First-principles data

* Mg2V2I3Br5 (Cm): PBEsol+DMFT (remark: not the ground state) largest long-lived d-shell local moment in the paramagnetic state 3.003 μB, maximum instantaneous local moment of a d shell 3.090 μB
* Ti₃MoN₄ (P-6m2), on the lattice of W3MoN4: SOGGA11 density of states N(E) averaged over approximately E_F ± 0.2 eV 0.735 states/eV per atom
* chalcopyrite ZnSnN₂ (I-42d): LAK computed direct gap E_g,dir 0.666 eV
* Ge6SiC (P3m1), +1.5% biaxial strain in the (0001) plane: GGA-PBEsol computed VBM–CBM gap 0.00 eV
* ScCoRhSi₂ (I-4m2): GGA-PBEsol computed VBM–CBM gap 0.00 eV
* Sn₂TaNbO₇ (Cm), +3% uniaxial strain along [001]: HSE computed direct gap E_g,dir 2.819 eV
* AgInS₂ (P3m1): OFR2 density of states N(E) averaged over approximately E_F ± 0.2 eV 0.174 states/eV per atom
* ZnAgGaSe₂S (P1): r²SCAN mean atomic volume 23.0 Å³/atom
* ordered ZnS₀.₂₅Se₀.₇₅ (P3m1), -0.5% biaxial strain in the (0001) plane: PET-OMAD-S (machine-learned potential) elastic strain energy 0.441 meV atom⁻¹, average in-plane stress (σ_xx + σ_yy)/2 (tensile > 0) -0.660 GPa
* CaY₂Pt₃ (P4/mmm): HSE (remark: doubtful: it includes the strain energy of another functional's geometry) enthalpy of formation -1.22 eV/atom
* HgSe (C2/m): rVV10 density 8.816 g/cm^3, average nearest-neighbor distance ⟨d_NN⟩ 2.670 Å, unit-cell edge length a 7.492 Å, cell length b 4.145 Å, c 7.058 Å, lattice parameter β (conventional cell) 106.1 deg; vs measured: HgSe (tiemannite, F-43m): density = 8.266 g/cm³
* ordered Cd₀.₅Zn₀.₅O (I4₁/amd): GGA-PBEsol K_0 160 GPa
* AlPS4 (I-4): GGA-PBEsol (remark: doubtful: two programs disagree under PBEsol) average lattice thermal conductivity at 300 K 5.680 W m⁻¹ K⁻¹, 300 K lattice thermal conductivity (LTC) transverse to the c axis 5.271 W m⁻¹ K⁻¹, c-axis component of the lattice thermal conductivity tensor at 300 K 6.499 W m⁻¹ K⁻¹, mean phonon thermal conductivity κ_ph at 300 K, excluding phonon-isotope scattering 5.719 W m⁻¹ K⁻¹
* V4Ni (C2/m), on the lattice of V4Rh: GGA-PBEsol density of states N(E) averaged over approximately E_F ± 0.2 eV 1.394 states/eV per atom
* In₂O (P6₃mc), on the lattice of Sc2O: HSE computed VBM–CBM gap 0.00 eV
* Sr₂OI₂ (Ibam), +1% biaxial strain in the (100) plane: HSE computed direct gap E_g,dir 4.413 eV
* In₃AlP₂As₂ (Amm2): WC computed VBM–CBM gap 0.41 eV
* SrZrCu₂Zn₂ (P-3m1): GAM mean atomic volume 21.1 Å³/atom
* Ba2Cu2O3 (C2/m): GGA-PBEsol low-frequency dielectric constant 10.9
* MoPtSe₄ (P-6m2): GGA-PBEsol density of states N(E) averaged over approximately E_F ± 0.2 eV 0.545 states/eV per atom
* Cs₂P₂SO₅ (Imm2), -1% biaxial strain in the (001) plane: r²SCAN (remark: without LO-TO splitting) maximum zone-center phonon frequency (no LO-TO splitting) 1257 1/cm
* Cr₂NiPtN (P4/mmm): HSE (remark: doubtful: the cell and its end members may not have kept one structure) enthalpy of mixing ΔH_mix from the Pm-3m end members Ni₃PtN and Cr₃PtN -571.6 meV atom⁻¹
* In₃SbTe₂ (P-3m1): SCAN mean atomic volume 29.0 Å³/atom
* HgPbSn₂S₃Se (Pm): SOGGA Hill-averaged shear modulus G_H 17.05 GPa, Hill-averaged Young's modulus 44.77 GPa, Hill-averaged Poisson ratio 0.313, longitudinal wave speed c_L in a polycrystal 2.959 km/s, transverse elastic wave velocity in the polycrystal 1.544 km/s, θ_D^el 178.8 K
* NbTeSe₄ (C2/c): HLE17 computed VBM–CBM gap 0.00 eV
* ZrPt2S2Te4 (P3m1), +0.75% biaxial strain in the (0001) plane: optB88-vdW mean atomic volume 25.6 Å³/atom
* Rb₃OI (Pm-3m): GGA-PBEsol reciprocal of the direction-averaged inverse hole effective mass 0.945 m0, Hill-averaged shear modulus G_H 11.73 GPa, Hill-averaged Young's modulus 28.98 GPa, elastic stiffness coefficient c11 38.84 GPa, elastic stiffness coefficient c12 7.97 GPa
* Nb₃Mo₃AlSn (R3): OFR2 enthalpy of formation -0.20 eV/atom
* TiSiO₄ (Cmmm): PET-OMAD-S (machine-learned potential) Hill-averaged shear modulus G_H 145.1 GPa, Hill-averaged Young's modulus 363.9 GPa, Hill-averaged Poisson ratio 0.254, longitudinal wave speed c_L in a polycrystal 10.16 km/s, transverse elastic wave velocity in the polycrystal 5.834 km/s, θ_D^el 924.5 K
* Y₂SSe₂ (Immm), +1.5% biaxial strain in the (100) plane: r²SCAN computed VBM–CBM gap 1.50 eV
* ilmenite-type MgGeO₃, +3% biaxial strain in the (10-10) plane, other dimensions held: rigid-ion Morse (force field) (remark: without LO-TO splitting) maximum zone-center phonon frequency (no LO-TO splitting) 818 1/cm; vs measured: unstrained MgGeO3 (R-3): highest zone-centre phonon = 719 cm⁻¹ (powder, 293 K, Raman spectroscopy)
* N (C2/c), at 2 GPa: r²SCAN+D3(BJ) minimum optical phonon frequency ω_min at the Γ point (imaginary modes negative) 84.29 1/cm